DFT-LDA run on alpha-GeS finished: volume = 19.2 Å³ per atom [experiment: volume = 20.48 Å³/atom (diffraction)]
PET-OMat-S (machine-learned potential) run on SrGa2As2 (P21/c) finished: bulk modulus = 40 GPa
r²SCAN run on Mg3Zn3S5Se (P3m1), -2.25% uniaxial strain along [11-20], other dimensions held finished: theoretical smallest direct gap = 2.389 eV
GFN1-xTB (tight binding) run on wurtzite InAs (P63mc) finished: volume = 28.1 Å³ per atom [experiment: InAs (F-43m): volume = 27.79 Å³/atom (diffraction)]
r²SCAN run on Na2Fe2C2O7 (P-31c) finished: net moment = 0.61 μB per atom
r2SCAN+D3(BJ) run on Mo2Se3Te (Imm2), +1.5% biaxial strain in the (010) plane finished: volume = 22.2 Å³ per atom
r²SCAN run on Mn5FeSn2 (Amm2), pressurized to 15 GPa finished: net moment = 1.43 μB per atom
GGA-PBE run on PbFe2SnO6 (R3), sheared by +2.25% between the [1-100] and [11-20] axes finished: largest spin moment on one atom = 3.748 μB, energy relative to the unstrained cell = 1.134 meV/atom, shear stress = 1.307 GPa
r²SCAN run on CsVF6 (P42/mcm) finished: net moment = 0.00 μB per atom
vdW-DF-C09 run on MoReS2Se2 (P3m1) finished: density of states within about 0.2 eV of the Fermi level = 0.492 states/eV per atom
GGA-PBE run on LaGaO3 (Pm-3m) finished: volume = 12.0 Å³ per atom [experiment: LaGaO3 (Pnma): volume = 11.78 Å³/atom (diffraction)]
GGA-PBE run on Co3NiSi8 (C2/m), (100) in-plane biaxial strain of +1.6% (remark: doubtful) finished: energy relative to the unstrained cell = 6.571 meV/atom
GGA-PBE run on VB2 (P63/mmc) finished: volume = 8.4 Å³ per atom [experiment: VB2 (P6/mmm): volume = 7.93 Å³/atom (295 K, diffraction)]
SevenNet-0 (machine-learned potential) run on TiTaCo6 (P4/mmm) finished: bulk modulus = 198 GPa
HSE06@PBE run on ordered LiCl0.25I0.75 (P3m1) finished: theoretical smallest direct gap = 5.287 eV
GGA-PBE run on CSiO4 (F-43m) finished: shear modulus (Hill average) = 67.32 GPa, Young's modulus (Hill average) = 178.9 GPa, elastic constant C11 = 227.8 GPa, elastic constant C12 = 146.8 GPa, elastic constant C44 = 94.63 GPa
PET-OMAD-S (machine-learned potential) run on GeBi2Te4, ultrathin sheet, +1% uniaxial strain along the shortest lattice vector finished: energy relative to the unstrained cell = 0.352 meV/atom, uniaxial stress, positive in tension = 0.501 N/m
GGA-PBE run on wurtzite InP (P63mc) finished: bulk modulus = 60 GPa [experiment: InP (F-43m): bulk modulus = 72.7 GPa]
RPBE run on YScAlInN4 (Cm) finished: hole mass (harmonic mean over directions) = 0.652 m_e
DFT-LDA run on NbCr2Si6 (C222) finished: density of states within about 0.2 eV of the Fermi level = 0.445 states/eV per atom
GGA-PBE run on ordered Na0.25Cs0.75H (Pmmm) (remark: doubtful) finished: hole mass (harmonic mean over directions) = 0.658 m_e
r2SCAN+rVV10 run on ordered In0.25Ga0.75As (Cc) (remark: doubtful: it includes the strain energy of another functional's geometry) finished: energy relative to the Cm order with 42% unlike pairs = -3.164 meV/atom
GGA-PBEsol run on lanarkite-type Pb2MoO5, uniaxial strain ε = +1% along [100] finished: longest distance from O to its first shell of neighbours = 2.303 Å, mean transverse strain = -0.284 %
MEAM (force field) run on FeCo2Ni (P4/mmm) finished: volume = 11.2 Å³ per atom
GGA-PBE run on Ti3SiGe4 (P3m1), on the lattice of Sn3SiGe4 finished: theoretical band gap = 0.00 eV
GGA-PBE run on Y2ScAlN4 (R-3m), (10-10) in-plane biaxial strain of +1% finished: lattice constant c = 32.09 Å, density = 5.073 g/cm³, mean distance to the nearest neighbour = 2.260 Å, shortest distance from Al to its first shell of neighbours = 2.161 Å, longest distance from Al to its first shell of neighbours = 2.235 Å, strain normal to the (10-10) plane = -0.706 %
PET-OMAD-S (machine-learned potential) run on YH2Cl (P6/mmm) finished: bulk modulus = 61 GPa
GGA-PBE run on PbSrTi2O6 (P4mm), in the unit cell of BaSrTi2O6 (remark: doubtful) finished: mean electron mass = 0.74 electron masses
GGA-PBE run on Ni2TlSb (Cmc21) finished: net moment = 0.00 μB per atom
CHGNet 0.3.0 (machine-learned potential) run on rock-salt PbSe (Fm-3m) finished: shear modulus (Hill average) = 4.21 GPa, Young's modulus (Hill average) = 12.14 GPa, elastic constant C11 = 41.34 GPa, elastic constant C12 = 30.92 GPa, elastic constant C44 = 3.65 GPa, Poisson's ratio (Hill average) = 0.441 [experiment: shear modulus = 26.2 GPa (isotropic average of measured elastic constants), Young's modulus = 64.8 GPa, C11 = 124 GPa (cubic), C12 = 19.3 GPa (rock salt, 298 K), C44 = 15.9 GPa (300 K), Poisson's ratio = 0.28]
r²SCAN run on ordered PtSe0.5Te0.5, ultrathin sheet finished: density of states within about 0.2 eV of the Fermi level = 0.539 states/eV per atom
GGA-PBEsol run on TaNi3 (Pmmn), uniaxial strain ε = -1.2% along [001] finished: longest distance from Ni to its first shell of neighbours = 2.638 Å, mean transverse strain = 0.385 %